Simulation summary

Formula & Space group & Case & Functional & Remark & Result & lab value \\
\hline
triclinic Gd$_{3}$Y$_{13}$O$_{24}$ & P1 & interstitial O (O$_\text{i}$) & r2SCAN & - & E$_{b}$ of one added O atom -0.71 eV; partial atomic volume of a single added O atom 7.5 Å³; change in total cell magnetisation on addition of one oxygen atom 0.00 Bohr magnetons & - \\
orthorhombic ScAlN$_{2}$(100) & Pna2$_{1}$ & - & G0W0@r²SCAN, with the vacuum from r²SCAN & about 0.4 eV less on a face of like energy & G0W0 electron affinity 0.85 eV; G0W0 ionization potential of the most stable surface 5.67 eV & - \\
tetragonal FeCuAl & P4/nmm & - & r2SCAN & - & E$_{form}$ -0.2 eV atom⁻¹ & - \\
tetragonal CuGa$_{2}$AsTe$_{2}$ & I$\bar{4}$m2 & - & HSE06+D3 & - & mean atomic volume 25 A^3/atom & - \\
cubic NaAg$_{3}$TiTe$_{4}$ & P$\bar{4}$3m & - & r²SCAN+rVV10 & - & K$_{0}$ 32 GPa & - \\
orthorhombic Sm$_{4}$RhCu$_{3}$(001) & Pmm2 & alternative slab cut & r2SCAN & - & surface formation energy 0.9 J/m² & - \\
tetragonal Nb$_{3}$B$_{2}$ & P4/mbm & element: Nb & r²SCAN, harmonic & - & lowest zone-center optical phonon frequency from r2SCAN (imaginary modes shown as negative) 193 1/cm; r2SCAN maximum zone-center phonon frequency without the nonanalytic correction 648 1/cm; ω$_{min}$ at cell-doubling q-points (r2SCAN, negative if imaginary) 115 1/cm; largest imaginary phonon frequency (r2SCAN, given as negative, 0 if none) 0 1/cm; highest lattice vibrational frequency from the r2SCAN meta-GGA 648 1/cm; mean phonon wavenumber at the r²SCAN level 345 1/cm & - \\
cubic Cd$_{15}$InSe$_{16}$ & Im$\bar{3}$m & - & B3LYP & - & theoretical electronic band gap 0.0 eV & - \\
orthorhombic Gd$_{5}$Y$_{3}$O$_{12}$(011) & I2$_{1}$2$_{1}$2$_{1}$ & - & r2SCAN & - & surface formation energy 1.3 J/m² & - \\
rhombohedral Bi$_{3}$Sb & R$\bar{3}$m & - & r²SCAN+rVV10 & - & D$_{calc}$ 8.99 g/cm3; ΔE vs. competing phases 8 meV per atom; cohesive energy 2.61 eV atom⁻¹; Fermi-level density of states 0.08 per eV per atom & - \\
cubic ZnV$_{2}$O$_{4}$(100) & Fd$\bar{3}$m & - & RPBE & - & RPBE-calculated oxygen adsorption energy ΔE_O* -0.63 eV; RPBE-calculated chlorine adsorption energy ΔE_Cl* -1.92 eV; RPBE adsorption energy difference E$_{ads}$(O) − E$_{ads}$(Cl) 1.29 eV & - \\
Ag16Cd7TiSi8O32 & P1 & - & r2SCAN & - & E$_{form}$ -1.6 eV atom⁻¹ & - \\
tetragonal PbSe$_{2}$ & I4/mcm & - & PBEsol & - & K$_{0}$ 54 GPa & - \\
GdZnSi & P-6m2 & - & r²SCAN+rVV10 & - & elastic shear modulus 71 GPa; modulus of elasticity 170 GPa & - \\
hexagonal InGaO3 & P63/mmc & (10-10) surface & HSE06, as a correction to r²SCAN+rVV10 & - & HSE06 ionization potential of the most stable surface 7.32 eV; depth of the HSE06 conduction band minimum below the vacuum level 3.86 eV & - \\
TeO3 & R-3c & - & r²SCAN+rVV10 & - & mean atomic volume 11 A^3/atom & volume 11.27 Å³/atom (diffraction) \\
rhombohedral Bi$_{2}$GeTe$_{4}$ & R$\bar{3}$m & elements: metals & r2SCAN & - & lowest antisite pair formation energy 0.10 eV & - \\
monoclinic ZnBe$_{2}$Te$_{3}$ & Cc & - & r²SCAN+rVV10 & - & E$_{form}$ -0.5 eV atom⁻¹ & - \\
LaRbS4 & P4/nbm & (111) surface plane & r²SCAN+rVV10 & - & surface formation energy 0.5 J/m² & - \\
Cu2MgGeTe4 & I-42m & (102) surface & r2SCAN & - & hydrogen adsorption energy calculated with the r²SCAN functional -0.39 eV & - \\
monoclinic Pb$_{7}$HfSn$_{8}$Te$_{16}$(20$\bar{1}$) & C2/m & - & r²SCAN+rVV10 & - & surface formation energy 0.3 J/m² & - \\
tetragonal GaAlTeO$_{6}$(101) & P4$_{2}$nm & against: GaAs & band alignment (HSE06, as a correction to r²SCAN+rVV10) & about 0.9 eV less on a face of like energy & conduction-band discontinuity with respect to GaAs (HSE06 hybrid functional, lowest-energy surface) -0.65 eV; minimum band offset relative to GaAs (HSE06) -0.65 eV & - \\
Hg3BeSe4 & I-42m & interstitial Fe & r²SCAN+rVV10 & may include the filling of a band & E$_{b}$ of one added Fe atom -1.82 eV & - \\
rhombohedral Sr$_{6}$La$_{2}$Al$_{5}$Ta$_{3}$O$_{24}$ & R$\bar{3}$m & - & HSE06 & - & magnetization M 0.0 μ_B/atom & - \\
monoclinic KLiF$_{2}$ & C2/c & - & r²SCAN+rVV10 & - & mean atomic volume 14 A^3/atom & - \\
pyrite-type PdSb$_{2}$ & - & - & r²SCAN+rVV10 & - & E$_{form}$ -0.3 eV atom⁻¹ & - \\
α-ZnP$_{2}$O$_{6}$ & - & - & r²SCAN+rVV10 & - & elastic shear modulus 49 GPa; modulus of elasticity 124 GPa & - \\
triclinic Ca$_{16}$FeSi$_{7}$O$_{32}$ & P1 & - & r²SCAN0 & the magnetic order is undecided & site magnetic moment (max.) 3.00 Bohr magnetons; net magnetization 0.07 T & - \\
TcCo2Ga4 & R-3m & (01-15) surface & r2SCAN & on (01−15), C next to Co and Tc, H to Co & dissociative chemisorption energy of CH$_{4}$ with fragments on neighbouring sites at the r²SCAN level 0.62 eV & - \\
α-Cs$_{2}$MoO$_{4}$ & - & - & r²SCAN+rVV10 & - & K$_{0}$ 26 GPa & - \\
4H-SnS$_{2}$ & P6$_{3}$mc & - & G0W0 with spin-orbit coupling & - & theoretical electronic band gap 2.4 eV & band gap 2.22 eV (4-layer polytype, optical absorption) \\
Sm2Co5Ga2 & R-3m & - & r2SCAN & 4f moments left out & site magnetic moment (max.) 1.85 Bohr magnetons; net magnetization 0.21 T; unsigned degree of spin polarisation at E$_{F}$ 32 %; energy gain of the FM state over the most stable alternative spin configuration -28 meV per magnetic atom & - \\